Computed values

[GLLB-SC] BaBrI in F-43m, at 4 GPa: calculated bandgap = 6.74 eV [experiment: BaBrI (Pnma) at ambient pressure: optical gap = 5.35 eV (exciton peak in VUV luminescence excitation spectrum)]
[WC] Al: electronic density of states near the Fermi level (within about 0.2 eV) = 0.380 states/eV per atom, mean magnitude of the group velocity on the Fermi surface = 14.89 10⁵ m/s, Hill-averaged shear modulus G_H = 38.35 GPa, isotropic Young's modulus in the Voigt–Reuss–Hill (VRH) scheme = 99.96 GPa, C11 = 131.0 GPa, C12 = 61.51 GPa [experiment: shear modulus = 26 GPa (bulk), Young's modulus = 70 GPa (fcc), C11 = 108 GPa (fcc), C12 = 60.41 GPa (single crystal, 300 K)]
[DFT (PBEsol)] Ga5P2As2Sb in I-4m2: atomic volume = 22.7 Å^3/atom
[HSE03] Ga2TeSe in R3m: calculated direct band gap = 0.806 eV [experiment: GaTe0.5Se0.5 (alloy, monoclinic, C2/m): band gap = 1.8 eV (nanostructure, photoluminescence)]
[DFT (PBE)] orthorhombic Sr2HfTiO6 in Amm2 (remark: without LO-TO splitting): top zone-centre optical mode = 748 1/cm
[PET-OMat-S+D3(BJ) (machine-learned potential)] rhombohedral K4PbCSe in R3m: atomic volume = 36.8 Å^3/atom
[PET-OMat-S (machine-learned potential)] trigonal GaVCSn in P3m1: atomic volume = 17.3 Å^3/atom
[DFT (PBE)] tetragonal ordered Hf0.5Ti0.5O2 in P-4m2: atomic volume = 10.8 Å^3/atom
[DFT (r2SCAN)] Sr2CdWO6 in Imm2 (remark: doubtful): harmonic mean of the directional hole effective masses = 0.653 m₀
[MACE-MPA-0 (machine-learned potential)] orthorhombic Nb4CN3 in Cmmm: atomic volume = 11.1 Å^3/atom
[DFT (PBE)] rhombohedral Pb2CGe in R3m (remark: doubtful): mean magnitude of the group velocity on the Fermi surface = 6.747 10⁵ m/s
[PBE+D3(BJ)] BiNbC2 in P63mc, at 2 GPa: volume strain ε_V = -3.387 %
[DFT (PBEsol)] rhombohedral ScBPAs in R3m (remark: doubtful: the gap is so narrow that the bands may be inverted): harmonic mean of the directional hole effective masses = 0.550 m₀
[DFT (LDA)] monoclinic Si2CO6 in C2, external pressure of 8 GPa: atomic volume = 9.3 Å^3/atom
[MACE-MPA-0 (machine-learned potential)] orthorhombic PtPdSi2 in Pmn21, ε_[100] = +1%, uniaxial: energy relative to the unstrained structure = 0.438 meV/atom, longitudinal stress in uniaxial tension (+) or compression (−) = 0.948 GPa
[DFT (PBE)] NbRu in P4/mmm: electronic density of states near the Fermi level (within about 0.2 eV) = 1.178 states/eV per atom, mean magnitude of the group velocity on the Fermi surface = 4.610 10⁵ m/s